At the GFN1-xTB (tight binding) level, InGaP2 (R3m) shows a volume of 24.1 Å³ per atom.

At the PET-OMAD-S (machine-learned potential) level, ζ′-Au5Sn (at 5 GPa) shows a volume of 17.2 Å³ per atom. Measurements on Au5Sn (R32) at ambient pressure find a volume of 17.88 Å³/atom (diffraction).

According to r2SCAN, Hg2MgSeTe2 (Cm) has a volume of 32.7 Å³ per atom.

At the PET-OMAD-S (machine-learned potential) level, TiZn2Al (P4/mmm) shows a volume of 14.6 Å³ per atom.

According to r2SCAN, V3Ni2 (I4/mmm) has a volume of 11.9 Å³ per atom.

At the r2SCAN level, Mg2Ge2P3Bi (C2) shows a volume of 24.5 Å³ per atom.

According to LDA, BTaO4 (I41/amd) has a volume of 8.7 Å³ per atom. Experiment gives BTaO4 (I41/amd) a volume of 8.82 Å³/atom (diffraction).

At the HSE06 level, PbCd2ZnSe4 (Pm) (+1.2% biaxial strain in the (001) plane) shows a volume of 29.5 Å³ per atom.

At the r2SCAN+SOC level, Mg4PdAg (P4/mmm) shows a volume of 18.5 Å³ per atom.

At the PET-OMat-S (machine-learned potential) level, VZrCN (R3m) shows a volume of 10.7 Å³ per atom.

According to vdW-DF-cx, AgCu2AuSn2 (I4mm) has a volume of 18.2 Å³ per atom.

According to rSCAN, Cd3HgSTe3 (Pm) has a volume of 32.7 Å³ per atom.

According to optPBE-vdW, AgSCO3F3 (R-3) has a volume of 14.5 Å³ per atom. Measurements on it find a volume of 14.78 Å³/atom (100 K, diffraction).

At the r2SCAN+rVV10 level, TaWS2Se2 (P3m1) shows a volume of 20.1 Å³ per atom.

According to PET-OMat-S (machine-learned potential), Sr3CaSe8 (P2) has a volume of 29.2 Å³ per atom.

At the MACE-MPA-0 (machine-learned potential) level, Ta2Nb3WC6 (P3m1) shows a volume of 11.2 Å³ per atom.

According to r2SCAN+rVV10, ScGeSb (P4/nmm) has a volume of 21.3 Å³ per atom.

According to PBEsol, zinc-blende ZnSe has a volume of 22.4 Å³ per atom. In the lab, ZnSe (F-43m) shows a volume of 22.55 Å³/atom (diffraction).

According to r2SCAN, CuAl3 (C2/c) has a volume of 14.7 Å³ per atom.

According to PBEsol, YZrFeAl3 (R3m) has a volume of 17.5 Å³ per atom.

According to GFN1-xTB (tight binding), Ga2AlBP4 (R3m) (-0.75% biaxial strain in the (11-20) plane) has a volume of 19.5 Å³ per atom.

At the MACE-MPA-0 (machine-learned potential) level, MoPAs (Cmc21) shows a volume of 15.6 Å³ per atom.

At the vdW-DF2 level, RbNCO (R3m) shows a volume of 23.2 Å³ per atom.

According to vdW-DF2, PbCl2 (P21/m) (+1% biaxial strain in the (100) plane) has a volume of 32.4 Å³ per atom. When unstrained PbCl2 (Pnma) is measured, the volume is 25.91 Å³/atom (diffraction).

According to r2SCAN+SOC, Al4As3Sb (P-4m2) has a volume of 24.4 Å³ per atom.

According to PBEsol, RbNaS (F-43m) has a volume of 31.3 Å³ per atom. When RbNaS (P4/nmm) is measured, the volume is 27.78 Å³/atom (diffraction).

According to MACE-MPA-0 (machine-learned potential), FeSi (P6/mmm) has a volume of 13.2 Å³ per atom.

According to PBEsol, Cr2In (I4/mmm) has a volume of 14.1 Å³ per atom.

According to r2SCAN, YSc3O8 (Cm) has a volume of 11.1 Å³ per atom.

According to r2SCAN+SOC, RuPtO4 (Cmmm) (+1.2% biaxial strain in the (001) plane) has a volume of 10.8 Å³ per atom.

At the HSE06 level, V2TaSn (Cmcm) shows a volume of 16.1 Å³ per atom.

At the PET-OMAD-S (machine-learned potential) level, Ir3Pd3Ge2Si (P-6) shows a volume of 14.5 Å³ per atom.